Simulation summary

Compound & Space group & Method & Remark & Result & measured \\
\hline
KCN & Pmmn & SCAN & - & a-axis lattice constant 4.176 angstrom; b lattice parameter 6.033 angstrom; c-axis length 5.275 angstrom & a = 4.2 Å (neutron diffraction, on the paper's own axes) \\
iron digermanide & I4/mcm & RPBE & - & a-axis lattice constant 5.969 angstrom; c-axis length 4.982 angstrom & a = 5.906, c = 4.95 Å (CuAl2 type) \\
Bi2CdS4 & C2/m & revPBE & - & a-axis lattice constant 13.527 angstrom; b lattice parameter 4.071 angstrom; c-axis length 15.503 angstrom; lattice parameter β 115.87 ° & a = 13.12, b = 3.986, c = 14.623 Å (single crystal, 296.2 K, single-crystal X-ray diffraction, on the paper's own axes) \\
B2 RhGa & Pm$\bar{3}$m & r²SCAN & - & a-axis lattice constant 3.003 angstrom & a = 3.006 Å (B2) \\
corundum-type rhodium(III) oxide & - & HSE & - & a-axis lattice constant 5.102 angstrom; c-axis length 13.846 angstrom & a = 5.11, c = 13.83 Å (D5_1 type (corundum)) \\
half-Heusler HfNiSn & F-43m & GGA-PBE & - & a-axis lattice constant 6.117 angstrom & a = 6.08 Å (half-Heusler, synchrotron powder XRD) \\
KSb & P2$_{1}$/c & optB86b-vdW & - & a-axis lattice constant 7.134 angstrom; b lattice parameter 6.957 angstrom; c-axis length 13.329 angstrom; lattice parameter β 114.95 ° & a = 7.156, b = 6.917, c = 13.355 Å (diffraction, on the paper's own axes) \\
pyrochlore Sn$_{2}$Ta$_{2}$O$_{7}$ & - & r2SCAN+D4 & - & a-axis lattice constant 10.614 angstrom & a = 10.47 Å (diffraction) \\
ilmenite sodium bismuthate & R$\bar{3}$ & r²SCAN & - & a-axis lattice constant 5.587 angstrom; c-axis length 15.856 angstrom & a = 5.56, c = 16.02 Å (diffraction) \\
lithium triniobate & P2$_{1}$/c & B3LYP & - & a-axis lattice constant 7.580 angstrom; b lattice parameter 5.060 angstrom; c-axis length 15.467 angstrom; lattice parameter β 106.76 ° & a = 7.456 Å (powder X-ray diffraction, on the paper's own axes) \\
Ni3(BO3)2 & Pnnm & r2SCANh & - & a-axis lattice constant 4.447 angstrom; b lattice parameter 5.387 angstrom; c-axis length 8.271 angstrom & a = 4.459, b = 5.396, c = 8.297 Å (diffraction, on the paper's own axes) \\
AsSeI & P2$_{1}$/c & B3LYP & it relaxed far from the starting structure & a-axis lattice constant 11.903 angstrom; b lattice parameter 5.064 angstrom; c-axis length 16.309 angstrom; lattice parameter β 141.65 ° & - \\